PBE+D3 run on rock-salt NaBr [Fm-3m] finished: theoretical lowest direct bandgap = 4.27 eV [experimental value: band gap = 7.7 eV (single crystal)]
HSE run on TlPbI3 [Cmcm], after r2SCAN+rVV10 structural relaxation finished: theoretical E_g = 2.76 eV [experimental value: band gap = 2.25 eV (single crystal)]
BEEF-vdW run on Gd3Ga5O12 garnet finished: bulk modulus B = 146 GPa [experimental value: bulk modulus = 173.02 GPa (garnet, single crystal, 293 K, Hill average of single-crystal constants, adiabatic, ultrasonic pulse)]
vdW-DF-cx run on Tm2CdS4 thiospinel finished: formation enthalpy = -1.73 eV per atom
vdW-DF3-opt2 run on hcp Mg finished: bulk modulus B = 36 GPa [experimental value: bulk modulus = 35.4 GPa (300 K)]
r²SCAN run on GdIn3 [Pm-3m] finished: formation enthalpy = -0.53 eV per atom
optB86b-vdW run on AuTeI [P21/c] finished: formation enthalpy = -0.09 eV per atom
SCAN run on L21 Ru2VGe finished: spin moment per V atom = 0.97 Bohr magnetons
AM05 run on alpha-Sr finished: a-axis lattice constant = 5.978 Å [experimental value: a = 6.084 Å (ccp, 298 K)]
GGA-PBEsol run on lorandite (TlAsS2) finished: a-axis lattice constant = 6.046 Å, unit-cell parameter b = 11.251 Å, c = 12.129 Å, crystallographic angle β = 104.64 deg
vdW-DF2 run on beta-CdTeO3 finished: theoretical E_g = 2.44 eV [experimental value: CdTeO3 (phase not stated): band gap = 3.9 eV (direct)]
r²SCAN run on full-Heusler Co2VGa finished: volume = 11.7 A^3/atom [experimental value: volume = 12.08 Å³/atom (diffraction)]